Q: What does SOGGA give for ScZnRhO4 in No. 74?
A: The theoretical largest energy gap near the Fermi level is 0.580 eV and the theoretical occupied-unoccupied gap is 0.580 eV.

Task: estimate the evGW0@r2SCAN result for indium-site thallium in Sr3InCrO6 in No. 167 (sublattice concentration 1/4) (remark: not the ground state).
Answer: theoretical largest energy gap near the Fermi level 2.488 eV and theoretical occupied-unoccupied gap 2.488 eV

When GaS (3-layer polytype, R-3m) is measured, the band gap is 2.55 eV (film, room-temperature photoluminescence).
Task: estimate the HSE06+D3(BJ) result for Ca substituting for Ga in GaS in R-3m (1 in 14).
Answer: theoretical largest energy gap near the Fermi level 1.784 eV and theoretical occupied-unoccupied gap 0.000 eV

Q: What does HSE06@PBE give for WMoTe4 in No. 187?
A: The theoretical largest energy gap near the Fermi level is 1.146 eV and the theoretical occupied-unoccupied gap is 1.146 eV.

Experiment gives Li2SrTa2O7 (I4/mmm) a band gap of 3.9 eV (powder, diffuse reflectance).
Q: What does DD-RSH-CAM give for Li2SrTa2O7 in I4/mmm?
A: The theoretical largest energy gap near the Fermi level is 4.902 eV and the theoretical occupied-unoccupied gap is 4.902 eV.

Task: estimate the HSE06 hybrid DFT result for selenium-site iodine in MgCd5S5Se in No. 156 (sublattice concentration 1/4).
Answer: theoretical largest energy gap near the Fermi level 2.076 eV and theoretical occupied-unoccupied gap 0.000 eV

Q: What does r2SCAN meta-GGA give for SiP2O7 in No. 14?
A: The theoretical largest energy gap near the Fermi level is 6.303 eV and the theoretical occupied-unoccupied gap is 6.303 eV.

Task: estimate the RS-DDH result for cadmium-site gold in CdInPS in No. 160 (sublattice concentration 1/7) (remark: doubtful: the k-mesh, or the interpolation on it, may be too coarse).
Answer: theoretical largest energy gap near the Fermi level 0.851 eV

In the lab, undoped Cs4PbBr6 (R-3c) shows an optical gap of 3.94 eV (single crystal, 295 K, optical absorption).
Task: estimate the r2SCAN meta-GGA result for Bi substituting for Pb in zero-dimensional perovskite Cs4PbBr6 in R-3c (1 in 4).
Answer: theoretical largest energy gap near the Fermi level 2.846 eV and theoretical occupied-unoccupied gap 0.000 eV

Q: What does DFT-LDA give for magnesium-site bismuth in Mg2Cd3HgTe6 in No. 115 (sublattice concentration 1/8)?
A: The theoretical largest energy gap near the Fermi level is 0.523 eV and the theoretical occupied-unoccupied gap is 0.000 eV.

Task: estimate the PBEsol+U+D3(BJ) result for NaNpCO5 in No. 31 (remark: doubtful).
Answer: theoretical largest energy gap near the Fermi level 3.790 eV

Task: estimate the HSE06 hybrid DFT result for a neutral germanium vacancy (site 2 of 3) in SnGe3SeTe3 in No. 160 (32-atom supercell).
Answer: theoretical largest energy gap near the Fermi level 0.526 eV and theoretical occupied-unoccupied gap 0.000 eV